Calculated properties

At the hybrid DFT (HSE06) level, Li2HgSnSeTe3 in Cm (+0.8% uniaxial strain along [010]) shows a longest Se bond length in the first coordination shell of 2.762 Å and an average strain perpendicular to the loading direction of -0.253 %.
According to DFT (r2SCAN), ordered GaP0.75As0.25 in P3m1 (-0.5% biaxial strain in the (11-20) plane) has an a-axis length of 3.868 Å, a lattice parameter c of 12.73 Å, a crystal density of 4.479 g/cm³, a mean nearest-neighbour (NN) spacing of 2.367 Å, a minimum distance from P to its nearest neighbors of 2.357 Å and a longest P bond length in the first coordination shell of 2.371 Å.
Measurements on TlCuSe (P4/nmm) find a band gap of 0.56 eV (polycrystal, doped, Arrhenius fit of Hall carrier density). According to hybrid DFT (HSE06), TlCuSe in P4/nmm has a calculated band gap E_g of 0.4 eV.
At the DFT-PBEsol level, ordered HgSe0.5Te0.5 in P3m1 (+0.75% uniaxial strain along [1-100]) shows a lowest optical-branch frequency at the BZ center (negative for an imaginary mode) of 16.83 1/cm.
In the lab, SiS2 (Ibam) shows a formation enthalpy of -250 kJ/mol, or -0.88 eV/atom (298 K, thermochemical tables). According to DFT (LDA), CdI2-type SiS2 in P-3m1 has a ΔH_f of -0.7 eV/atom.
According to SevenNet-0 (machine-learned potential), MgCd4O5 in I4/m (-2% biaxial strain in the (100) plane) has a cell volume per atom of 13 A^3/atom.
At the DFT (r2SCAN) level, Mg3Au2Ag3 in P-62m shows a ΔH_f of -0.3 eV/atom.
According to DFT-PBEsol, ScPtCo4 in F-43m (remark: without LO-TO splitting) has an ω_max(Γ) of 343 1/cm.
According to hybrid DFT (HSE06), Al2BiSbTe4 in P2/m (at 1 GPa) has a DOS within ~0.2 eV of E_F of 0.367 states/eV per atom.
According to HSE06+D3(BJ), α-O in C2/m (at 3 GPa) has a cell volume per atom of 14 A^3/atom.
At the hybrid DFT (HSE06) level, WCo2Ni in P4/mmm shows a mean carrier speed at the Fermi energy of 3.728 10⁵ m/s, an isotropic shear modulus μ (Hill approximation) of 149.0 GPa, a polycrystalline Young's modulus (Hill) of 384.0 GPa, an elastic stiffness constant C11 of 445.8 GPa, an elastic stiffness constant C12 of 222.6 GPa and an elastic stiffness constant C13 of 233.9 GPa.
At the hybrid DFT (HSE06) level, Sr2ZrTiO6 in Pm shows a calculated E_g^dir of 5.520 eV.
At the r²SCAN+D3(BJ) level, HgZn3S3Se in R3m shows a ΔH_f of -0.8 eV/atom.
At the MACE-MPA-0 (machine-learned potential) level, CaNi2Cd in R-3m (on the lattice of BaNi2Cd) (remark: without LO-TO splitting) shows an ω_max(Γ) of 199 1/cm.
At the SevenNet-0 (machine-learned potential) level, Sr2RuGaO6 in Fm-3m (remark: not the ground state) shows a bulk modulus of 147 GPa.
According to TM, TaNbSi2C4 in P3m1 has a DOS within ~0.2 eV of E_F of 0.377 states/eV per atom.
According to hybrid DFT (HSE06), TaMnRh2 in P4/mmm (remark: doubtful: it relaxed to a cell whose proportions differ from the given one's by over 8%) has a lowest optical-branch frequency at the BZ center (negative for an imaginary mode) of 93.55 1/cm.
At the WC level, Zr2Ag3Ge in Pmm2 shows a ΔH_f of -0.2 eV/atom.
According to DFT (r2SCAN), HgCd4SSe4 in R3m (on the lattice of HgZn4SSe4) has a lowest optical-branch frequency at the BZ center (negative for an imaginary mode) of -32.51 1/cm.
At the AM05 level, Li3ClI2 in Imm2 shows a ⟨ε_∞⟩ of 3.032 and a directionally averaged long-wavelength refractive index of 1.741.
At the hybrid DFT (HSE06) level, Ba3Lu2S6 in I4/mmm shows a calculated E_g^dir of 2.439 eV.
At the vdW-DF2 level, Ta2GeC in P63/mmc shows a ΔH_f of -0.3 eV/atom.
According to DFT (r2SCAN), Cd2BeSeTe2 in Imm2 has a hole effective mass (harmonic mean over directions) of 0.259 m_e.
At the DFT-PBEsol level, InGaSSe2 in Cc shows a ΔH_f of -0.5 eV/atom.